Computed values

## VW [Cmmm, no. 65]
DFT (r2SCAN) results
atomic volume: 14.6 Å3/atom

## NiAg3Al6 [Pnnm, no. 58]
DFT (r2SCAN) results
atomic volume: 16.0 Å3/atom

## C14H10O10 [P-1, no. 2]
r2SCAN+rVV10 results
atomic volume: 8.7 Å3/atom
measured: volume 9.08 Å³/atom (100 K, diffraction)

## rhodium diselenide [Pnnm, no. 58]
DFT (r2SCAN) results
atomic volume: 19.3 Å3/atom
measured: RhSe2 (Pa-3): volume 17.84 Å³/atom (diffraction)

## Y4Te3Se2S2 [C2/m, no. 12]
r2SCAN+rVV10 results
atomic volume: 28.6 Å3/atom

## Li2AgHgF8 [P-1, no. 2]
DFT (r2SCAN) results
atomic volume: 12.6 Å3/atom

## Ca2Ag2In3 [C2/m, no. 12]
DFT (r2SCAN) results
atomic volume: 24.6 Å3/atom

## SrCu2Si [Pmmn, no. 59]
DFT (r2SCAN) results
atomic volume: 19.4 Å3/atom

## RbK2GdF6 [C2/m, no. 12]
DFT (r2SCAN) results
atomic volume: 20.5 Å3/atom

## CsSm2CuSe4 [Cmcm, no. 63]
r2SCAN+rVV10 results
atomic volume: 27.9 Å3/atom
measured: volume 27.88 Å³/atom (diffraction)

## CrAsS4 [C2/m]
r2SCAN+rVV10 results
atomic volume: 19.3 Å3/atom

## CaCd2Br6 [C2/m]
r2SCAN+rVV10 results
atomic volume: 29.9 Å3/atom